| formula | space group | system | lab value | method | remark | result |
|---|---|---|---|---|---|---|
| Cd2PI | R3m | +1% uniaxial strain along [1-100] | - | LDA | - | mean atomic volume 29.6 Å³/atom |
| Re2S3Te | P3m1, No. 156 | - | - | rSCAN | - | calculated energy gap 0.00 eV |
| AlCo2CuO4 | C2/m, No. 12 | - | - | PBE | - | mean density of states in a window of roughly ±0.2 eV centred on E_F 0.301 states/eV per atom |
| WVO4 | Cmmm | - | - | SevenNet-0 (machine-learned potential) | doubtful: it relaxed to a cell whose proportions differ from the given one's by over 8% | wavenumber of the lowest-lying optical phonon at the Brillouin zone centre (negative if imaginary) 89.19 cm-1 |
| CoNiTi2O6 | R3 | - | - | PBEsol | not the ground state | magnetic moment 0.50 μ_B/atom |
| In8CuAu | C222, No. 21 | - | - | MACE-MPA-0 (machine-learned potential) | - | formation energy from the elements -0.05 eV per atom |
| MoSiC2 | R3m, No. 160 | biaxial ε_∥ = -2.4%, (10-10) plane | - | PBE | - | mean density of states in a window of roughly ±0.2 eV centred on E_F 0.422 states/eV per atom; average Fermi velocity 2.723 10⁵ m/s; strain-induced change in total energy 17.28 meV atom⁻¹; direction-averaged in-plane stress σ_ip (positive for tension) -9.625 GPa |
| melilite FeSr2Si2O7 | - | - | - | r²SCAN | - | largest atomic spin magnetic moment 3.590 μB |
| FePt | R-3m, No. 166 | biaxial ε_∥ = -1%, (0001) plane | FePt (P4/mmm): ordered moment 2.8 μB (for Fe, by neutron diffraction, on a bulk sample) | r²SCAN | not the ground state | mean density of states in a window of roughly ±0.4 eV centred on E_F 0.838 states/eV per atom; largest atomic spin magnetic moment 2.987 μB |
| KF | - | 2D sheet | - | r²SCAN | - | mean 2D Young's modulus 35.18 N/m |
| Ir4TiNb | F-43m, No. 216 | at the lattice parameters of ZrTiIr4 | - | PBEsol | - | average nearest-neighbor distance 2.718 angstrom; Nb-site bond length averaged over the 16 nearest neighbours 3.052 angstrom |
| C15 Mo2Zr | Fd-3m, No. 227 | uniaxial strain ε = -0.8% along [110] | - | r²SCAN+rVV10 | - | mean density of states in a window of roughly ±0.2 eV centred on E_F 0.510 states/eV per atom |